First-principles data

crystal; symmetry; case; theory; remark; result; lab value
SnZnS₂; R3m; -; rev-vdW-DF2; without LO-TO splitting; top optical phonon 340 cm⁻¹; -
VPbO2; R-3m; -; HISS; without LO-TO splitting; top optical phonon 611 cm⁻¹; -
Al₃PAs₂; P6₃mc; -; DFT-LDA; -; mean electron mass 0.37 electron masses; -
Na₅H₄F; C2/m; -; HSE06 hybrid DFT; -; "calculated smallest direct gap 5.636 eV; hole mass (harmonic mean over directions) 1.583 m_e"; -
Ta₂Pd₅RuSi₄; I4/mmm; -; r2SCAN meta-GGA; -; calculated band gap 0.00 eV; -
TlPF₄; C2; -; r2SCAN meta-GGA; -; "lattice constant b 4.807 Å; lattice constant c 6.049 Å; density 4.749 g/cm³; mean distance to the nearest neighbour 1.886 Å; mean distance from P to its 4 nearest neighbours 1.702 Å"; -
zinc blende CdSe; F-43m; -1.6% uniaxial strain along [111]; WC; -; volume 27.9 Å³ per atom; unstrained CdSe (P63mc): volume = 28.05 Å³/atom (diffraction)
HfGaAs; P4/nmm; -; PET-OMat-S (machine-learned potential); -; lowest optical phonon at the zone centre (negative if imaginary) 48.02 cm⁻¹; -
Cu₂SnBr₆; R-3; -; rVV10; -; "elastic constant C44 5.06 GPa; Poisson's ratio (Hill average) 0.311"; -
CoIrF₆; R-3; at 3 GPa; vdW-DF-cx; -; net moment 0.49 μB per atom; -
AgGa3As2Se2; P-4m2; +2.4% biaxial strain in the (110) plane, other dimensions held; CAM-B3LYP; -; "calculated smallest direct gap 2.950 eV; energy relative to the unstrained cell 11.83 meV/atom; mean in-plane stress, positive in tension 3.096 GPa"; -
SiO₂; I4/m; -; GGA-PBEsol; -; volume 9.5 Å³ per atom; SiO2 (P3221): volume = 12.54 Å³/atom (diffraction)